Simulation summary

In₂AlBP₄ (Amm2) by r2SCAN → theoretical VBM–CBM gap 0.6 eV
SiGe₂ (Fddd) by PBEsol → reflectance R at λ = 589 nm 88.20 %, optical constant n at 589 nm 1.831, extinction coefficient at 589 nm 7.350, optical constant n at 193 nm 0.173, extinction coefficient at 193 nm 2.503
Ta₃NbRu₃Co (Amm2), +1.5% [100]/[001] shear strain by r2SCAN (remark: doubtful: the average over energy may be far from the value at the Fermi level itself, and can even change the other way) → density of states within about 0.2 eV of the Fermi energy 0.809 states/eV per atom
C₄H₅BrClN₃ (P-1) by LDA (remark: doubtful) → directionally averaged hole effective mass (harmonic mean) 1.608 mₑ
scheelite-type scandium orthovanadate (I4₁/a) by HSE06 → average volume per atom 10 Å³ per atom; vs expt.: ScVO4 (I41/amd): volume = 11.72 Å³/atom (diffraction)
SrMg2O3 (Immm), on the lattice of BaMg2O3 by HSE06 → average electron effective mass 0.36 mₑ
2H-tungsten(IV) sulfide (P6₃/mmc) by GFN1-xTB (tight binding) (remark: doubtful: it relaxed to a cell whose proportions differ from the given one's by over 8%) → average volume per atom 17 Å³ per atom; vs expt.: volume = 17.68 Å³/atom (diffraction)
Sc₅SeS₄ (R-3m) by MS-PBEl → density of states within about 0.2 eV of the Fermi energy 0.562 states/eV per atom